Formula, Space group, Method, Band gap E_g including spin-orbit coupling (r2SCAN) [eV], experimental value
rhombohedral KSc3Cr2O8(OH)6, R-3m, r²SCAN with spin–orbit coupling, 3.02, -
thortveitite-type Sc2Ge2O7, C2/m, r²SCAN with spin–orbit coupling, 5.07, -
rhombohedral TiTa(PO4)3, R3c, r²SCAN with spin–orbit coupling, 3.45, -
tetragonal NaLa5Se8, I-4, r²SCAN with spin–orbit coupling, 1.87, -
KCuIF, P3m1, r²SCAN with spin–orbit coupling, 1.97, -
monoclinic CsRbSiOSeS, C2/m, r²SCAN with spin–orbit coupling, 3.53, -
orthorhombic MgPa2O6, Pnnm, r²SCAN with spin–orbit coupling, 2.97, -
Sr4CaF10, I4/m, r²SCAN with spin–orbit coupling, 7.64, -
orthorhombic CsRb2Cl3, Immm, r²SCAN with spin–orbit coupling, 5.52, -
CuTiPSe5, P-1, r²SCAN with spin–orbit coupling, 0.39, -
orthorhombic Na2PdSe2, Immm, r²SCAN with spin–orbit coupling, 0.46, -
Bi3AuS5, C2/m, r²SCAN with spin–orbit coupling, 0.00, -
monoclinic Ba2SiSe5, Cm, r²SCAN with spin–orbit coupling, 1.13, -
monoclinic SbP5O15, P2_1/m, r²SCAN with spin–orbit coupling, 1.61, -
tetragonal Ba2Sr2BiSbO, I4mm, r²SCAN with spin–orbit coupling, 0.40, -
monoclinic C9H13NO6S, P2_1, r²SCAN with spin–orbit coupling, 4.54, -
triclinic SrPtH2Cl8, P-1, r²SCAN with spin–orbit coupling, 1.98, -
triclinic C24H32Cl4N8O2Pt, P-1, r²SCAN with spin–orbit coupling, 2.03, -
tetragonal CuAlGeS4, I-4, r²SCAN with spin–orbit coupling, 2.00, -
monoclinic Tl2CeMgSe4, P2/m, r²SCAN with spin–orbit coupling, 0.27, -
Rb3As2Cl9, P-3m1, r²SCAN with spin–orbit coupling, 2.52, -
monoclinic Cs2PbTeSe, P2_1/m, r²SCAN with spin–orbit coupling, 1.17, -
monoclinic Ca2Pt3O8, C2/m, r²SCAN with spin–orbit coupling, 1.78, -
monoclinic CaAcAl3O7, P2_1, r²SCAN with spin–orbit coupling, 4.71, -
rhombohedral FrPt2S3, R-3m, r²SCAN with spin–orbit coupling, 1.36, -
Mg3TeO6, P21/c, r²SCAN with spin–orbit coupling, 4.06, -
rhombohedral BiGaTe2, R-3m, r²SCAN with spin–orbit coupling, 0.00, -
tetragonal SrAs4, P4_12_12, r²SCAN with spin–orbit coupling, 1.09, -
marcasite-type RuSb2, -, r²SCAN with spin–orbit coupling, 0.17, band gap = 0.33 eV (electrical transport)
rhombohedral TlPF6, R-3, r²SCAN with spin–orbit coupling, 6.27, -
C14H8N2O4, Pc, r²SCAN with spin–orbit coupling, 2.19, -
triclinic Ba2VO2F5, P-1, r²SCAN with spin–orbit coupling, 3.71, -